Calculated properties

formula	space group	case	functional	remark	result	expt.
Ca2RhZn3	R-3m, no. 166	neutral rhodium-on-calcium antisite, 24-atom host supercell	r2SCAN-L	-	mean density of states in a window of roughly ±0.4 eV centred on EF 0.510 states/eV per atom	-
Ge6Si5C	Pm, no. 6	phosphorus substituting for germanium (site 2 of 6), 1 of 12 replaced	HSE06 hybrid DFT	-	ΔE_sub -0.06 eV	-
Al5AsTeSe3	Imm2, no. 44	-	r2SCAN meta-GGA	-	incompressibility 57 GPa	-
CrIr2	Cmcm, no. 63	(001) slab, 6.4 Å thick film	HSE06 hybrid DFT	-	work function φ 5.30 eV	-
BaPdCl4	Pbcn, no. 60	-	MACE-MPA-0 (machine-learned potential)	-	mean atomic volume 29.3 A^3/atom	volume = 27.02 Å³/atom (diffraction)
Ir4Cu3Ni	Fmm2, no. 42	-	TM	doubtful: it includes the strain energy of another functional's geometry	energy of mixing ΔE_mix (reference states: IrNi and IrCu, both in space group Pmmn) 8.145 meV per atom	-
PtAu4Ag	Cmc21, no. 36	-	r2SCAN meta-GGA	-	mean atomic volume 17.1 A^3/atom	-
Cd2HgZn2Se5	R3m, no. 160	(11-20) slab, 4.2 Å thick film	DFT-LDA	doubtful: it includes the strain energy of another functional's geometry	surface energy σ 0.33 J/m²	-